According to DFT-r2SCAN, pyrochlore-type lanthanum zirconate (under biaxial strain of +1% in the (001) plane) has a cell volume per atom of 15 Å³ per atom. In experiments on unstrained La2Zr2O7 (Fd-3m), the volume is 14.26 Å³/atom (diffraction).
According to WC, Pt2PdSi2 in P4/mbm has an electronic DOS in a window of about ±0.2 eV centered on the Fermi energy of 0.141 states/eV per atom.
At the MGGAC level, ZnIn4P4S in R3m shows a theoretical smallest direct gap of 1.577 eV.
At the DFT (LDA) level, UPt2Sn in P63/mmc (+1.6% biaxial strain in the (0001) plane) shows a net spin moment of 0.3 μB/atom.
At the r2SCAN+rVV10 level, CrTa4NbSi6 in P2/m shows a cell volume per atom of 17 Å³ per atom.
According to DFT-PBEsol, PdNiGe in P4/nmm has a formation energy per atom of -0.5 eV atom⁻¹.
At the SCAN+rVV10 level, Hf4O in Pm-3m shows a formation energy per atom of -1.2 eV atom⁻¹.
According to DFT-PBEsol, Sr2Rh2GeSi in P4mm has an electronic DOS in a window of about ±0.2 eV centered on the Fermi energy of 0.528 states/eV per atom, a shear modulus (VRH average) of 31.02 GPa, a Hill-averaged Young's modulus of 73.05 GPa, a single-crystal elastic constant C11 of 128.5 GPa, a single-crystal elastic constant C12 of 47.73 GPa and a single-crystal elastic constant C13 of 21.61 GPa.
At the DFT (LDA) level, ordered Mg0.5Zn0.5O in Pna2_1 shows a cell volume per atom of 12 Å³ per atom.
According to HISS, Pt4GeTe5 in R-3m (under biaxial strain of -1.2% in the (11-20) plane) has an electronic DOS in a window of about ±0.2 eV centered on the Fermi energy of 0.386 states/eV per atom.
According to SCAN, NaLaTa2O6 in Fm-3m has a formation energy per atom of -3.0 eV atom⁻¹.
According to HSE06+D3, C38H52N2S2 in P-1 has a lattice parameter a of 5.890 Å, a b-axis lattice constant of 11.56 Å, a cell length c of 12.16 Å, a density ρ of 1.229 g/cc and a mean nearest-neighbour (NN) spacing of 1.134 Å. In the lab, C38H52N2S2 (P-1) shows a = 6.073 Å (single crystal, 100 K, single-crystal X-ray diffraction, on the paper's own axes).
At the Stillinger-Weber (force field) level, ordered Hg0.6Zn0.4S in I-4m2 (uniaxially strained by +0.5% along [001]) shows a cell volume per atom of 23 Å³ per atom.
At the r2SCANh level, TlInAl2Po4 in I422 shows a theoretical Eg of 0.5 eV.
According to DFT-PBEsol, Zn2AlPN4 in I-4 has a single-crystal elastic constant C13 of 158.8 GPa, a single-crystal elastic constant C33 of 288.7 GPa, a single-crystal elastic constant C44 of 155.2 GPa, a Poisson's ratio from the Hill-averaged bulk and shear moduli of 0.267, a polycrystalline P-wave velocity of 8.388 km/s and a polycrystalline transverse sound velocity of 4.727 km/s.
According to DFT-PBEsol, PuMn2 in P6_3/mmc has a density ρ of 13.71 g/cc, a mean nearest-neighbour (NN) spacing of 2.475 Å, a lattice parameter a of 5.231 Å, a cell length c of 7.235 Å and a Mn-site bond length averaged over the 6 nearest neighbours of 2.486 Å. Measurements on PuMn2 (Cu2Mg type, Fd-3m) find a density of 11.95 g/cm³ (X-ray).
At the HSE06+D3 level, YAlCl6 in C2 (under biaxial strain of -2% in the (001) plane) shows a theoretical smallest direct gap of 6.069 eV, a direction-averaged hole mass mh (harmonic mean) of 1.777 m_0, a total energy per atom referenced to zero strain of 4.845 meV/atom and a mean biaxial stress (tension positive) of -1.325 GPa.
According to HISS, TaW4Ru4 in I4/mmm has an electronic DOS in a window of about ±0.2 eV centered on the Fermi energy of 0.409 states/eV per atom.
According to LC-ωPBE, ZnPb2SnS4 in C2/m (remark: doubtful: the step to a band edge, which was taken from another method's bands, may not hold here) has a theoretical smallest direct gap of 5.159 eV.
At the PBEsol+DMFT level, CuF2 (copper(II) fluoride) in I4/mmm (remark: not the ground state) shows a theoretical Eg of 5.8 eV.
According to PBEsol+D3, rutile tin dioxide in P4_2/mnm (shear strain of +1.5% between the [110] and [001] directions) has a total energy per atom referenced to zero strain of 0.673 meV/atom and a shear stress σs of 1.167 GPa.
According to HISS, Nb4Cu3 in P6/mmm has an incompressibility of 177 GPa.
At the DFT-PBEsol level, TaVW6 in Cmmm shows a shear modulus (VRH average) of 131.5 GPa, a Hill-averaged Young's modulus of 343.2 GPa, a Poisson's ratio from the Hill-averaged bulk and shear moduli of 0.305, a polycrystalline P-wave velocity of 5.128 km/s, a polycrystalline transverse sound velocity of 2.716 km/s and a Debye temperature ΘD from the average sound velocity of 362.1 K.
According to vdW-DF-C09, ordered In0.5Al0.5Se in C2/c (remark: doubtful) has a cell volume per atom of 25 Å³ per atom.